DFT-PBEsol gives Hf3O in P6322 an average volume per atom of 17 Å³ per atom.
DFT-PBEsol predicts that ScPtAg in No. 11 has an average volume per atom of 17 Å³ per atom.
DFT-PBEsol predicts that SrCuO$_6$I in No. 149 has an average volume per atom of 14 Å³ per atom.
MACE-MPA-0 (machine-learned potential) predicts that CSi3 in Pmmn (remark: doubtful: it relaxed to a cell whose proportions differ from the given one's by over 8%) has an average volume per atom of 15 Å³ per atom.
MACE-MPA-0 (machine-learned potential) predicts that Ca$_2$LaBiO$_6$ in No. 148 has an average volume per atom of 16 Å³ per atom.
rev-vdW-DF2 predicts that CuAg3Mo2Te8 in F222 has an average volume per atom of 31 Å³ per atom.
DFT-PBEsol predicts that LaGe in No. 63 has an average volume per atom of 26 Å³ per atom. In the lab, LaGe (Cmcm) shows a volume of 26.46 Å³/atom (diffraction).
DFT-PBEsol gives HfZrTiPd$_2$Ni$_2$As$_4$ in No. 6 an average volume per atom of 16 Å³ per atom.
SG4 predicts that Mg$_2$Zr$_2$Zn in No. 139 has an average volume per atom of 20 Å³ per atom.
DFT (r2SCAN) predicts that PdZn$_5$ in No. 38 has an average volume per atom of 14 Å³ per atom.
DFT-PBEsol predicts that HoPdBi in F-43m has an average volume per atom of 25 Å³ per atom.
DFT (r2SCAN) gives Sc$_3$AsSe in No. 11 an average volume per atom of 22 Å³ per atom.
PET-MAD-S 1.6+D3(BJ) (machine-learned potential) predicts that CuAlTe$_2$ in No. 6 has an average volume per atom of 26 Å³ per atom.
DFT-PBEsol predicts that Mo$_6$CoIr in No. 200 has an average volume per atom of 15 Å³ per atom.
DFT-PBEsol gives Mg$_2$Y$_2$Ag$_3$Au in No. 107 an average volume per atom of 20 Å³ per atom.
PET-MAD-S 1.6+D3(BJ) (machine-learned potential) predicts that ZnGeS₃ in R-3 has an average volume per atom of 19 Å³ per atom.
hybrid DFT (HSE06) predicts that Nb$_2$Co$_5$Ir in No. 139 has an average volume per atom of 12 Å³ per atom.
rev-vdW-DF2 gives SnWMoSe$_6$ in No. 8 an average volume per atom of 23 Å³ per atom.
N12 gives CsRb$_2$Au$_3$SbAs in No. 8 an average volume per atom of 33 Å³ per atom.
r²SCAN+D3(BJ) predicts that Zr2TiVTe8 in C2/m has an average volume per atom of 28 Å³ per atom.
DFT (LDA) predicts that U$_2$Ni$_2$In in No. 127 has an average volume per atom of 18 Å³ per atom.
PET-OMat-S (machine-learned potential) predicts that LaScPtNiZn$_4$ in No. 38 has an average volume per atom of 18 Å³ per atom.
EAM (force field) predicts that Fe3Co8Pd2 in C2/m has an average volume per atom of 12 Å³ per atom.
rev-vdW-DF2 gives LiSnBr3 in Cmc21 an average volume per atom of 32 Å³ per atom.